{"formula": "trigonal AlGaBAs3", "sg": "No. 156", "xc": "HSE06@PBE", "computed smallest direct gap [eV]": 0.838}
{"formula": "orthorhombic SiGe9", "sg": "No. 44", "xc": "PET-OMat-S (machine-learned potential)", "lowest optical phonon at the zone centre (negative if imaginary) [cm⁻¹]": 66.08}
{"formula": "trigonal GeTiO4", "sg": "No. 149", "case": "+0.5% biaxial strain in the (0001) plane", "xc": "r²SCAN", "volume [Å³/atom]": 21.3}
{"formula": "AlCuTe2", "case": "nanosheet", "xc": "HSEsol", "computed band gap [eV]": 1.99}
{"formula": "HfO2", "sg": "P3121", "case": "on the lattice of TiO2", "xc": "GGA-PBEsol", "computed smallest direct gap [eV]": 4.654, "experiment": "unstrained HfO2 (monoclinic, P21/c): smallest direct gap 5.61 eV (powder, 300 K, diffuse reflectance)"}
{"formula": "CuCoFeF6", "sg": "P321", "xc": "r²SCAN", "net moment [μB/atom]": 0.27}
{"formula": "hexagonal MoMnN2", "sg": "No. 187", "case": "at 9 GPa", "xc": "GGA-PBEsol", "lattice constant a [Å]": 2.791, "lattice constant c [Å]": 10.42, "density [g/cm³]": 8.449, "mean distance to the nearest neighbour [Å]": 2.049, "shortest distance from N to its first shell of neighbours [Å]": 2.019, "longest distance from N to its first shell of neighbours [Å]": 2.120}
{"formula": "NbMoS4", "sg": "P-6m2", "xc": "r2SCAN+D3(BJ)-ATM", "density of states at the Fermi level [states/eV per atom]": 0.430}
{"formula": "rhombohedral ZrHfN2", "sg": "No. 160", "xc": "GGA-PBEsol", "resistivity times mean free path, ρλ (in the basal plane) [10⁻¹⁶ Ω m²]": 12.63, "resistivity times mean free path, ρλ (along c) [10⁻¹⁶ Ω m²]": 12.59}
{"formula": "SnGeSi2O8", "sg": "Cmm2", "xc": "r²SCAN", "longest distance from O to its first shell of neighbours [Å]": 2.227}
{"formula": "Ba3Sn2As4", "sg": "P21/c", "case": "+1.2% uniaxial strain along [001]", "xc": "GGA-PBEsol", "hole mass (harmonic mean over directions) [m_e]": 1.167}
{"formula": "tetragonal Fe4NdP4", "sg": "No. 87", "xc": "GGA-PBE", "lattice constant a [Å]": 7.658, "lattice constant c [Å]": 4.290}
{"formula": "trigonal MoWN2", "sg": "No. 164", "xc": "GGA-PBE", "volume [Å³/atom]": 10.1}
{"formula": "hexagonal V2CO", "sg": "No. 187", "xc": "MS2", "remark": "doubtful: it includes the strain energy of another functional's geometry", "energy of formation [eV/atom]": -1.15}
{"formula": "YSc2InN4", "sg": "R3m", "xc": "r²SCAN", "computed smallest direct gap [eV]": 1.919}
{"formula": "hcp Ag", "sg": "No. 194", "case": "+3% biaxial strain in the (0001) plane", "xc": "EAM (force field)", "lowest optical phonon at the zone centre (negative if imaginary) [cm⁻¹]": 84.17}